First-principles data

| Compound | Space group | Functional | Computed energy gap [eV] | lab value |
|---|---|---|---|---|
| CrTaO4 | I41md | PBE0 | 4.81 | CrTaO4 (alloy, P42/mnm): band gap 2.82 eV (UV-vis diffuse reflectance) |
| triclinic Ti8TaSi15O47N | P1, No. 1 | r2SCANh | 4.21 | - |
| Ta2NiS6 | C2/m | r2SCAN+rVV10 | 0.00 | - |
| hexagonal Ta2Re3Si | P63/mmc, No. 194 | DFT (r2SCAN) | 0.00 | - |
| Mg10ZnO10(OH)F | R3m | hybrid DFT (HSE06) | 4.43 | - |
| Ag2HgSiSeS3 | Cm | G0W0 with spin-orbit coupling | 1.41 | - |
| monoclinic LiCa3AlAs2Se2 | P2/m, No. 10 | DD-r2SCANH with spin-orbit coupling | 2.08 | - |
| triclinic Zn9In(CN2)10 | P1, No. 1 | G0W0 with spin-orbit coupling | 3.77 | - |
| BaIn3NbMo11S12 | Pm | hybrid DFT (HSE06) | 0.30 | - |
| trigonal SrSiBH | P3m1, No. 156 | G0W0 with spin-orbit coupling | 0.92 | - |
| orthorhombic sulfuryl difluoride | Fmm2, No. 42 | hybrid DFT (HSE06) | 8.21 | - |
| Sr6Mn2Fe2O13 | Cmmm | DFT (r2SCAN) | 0.55 | - |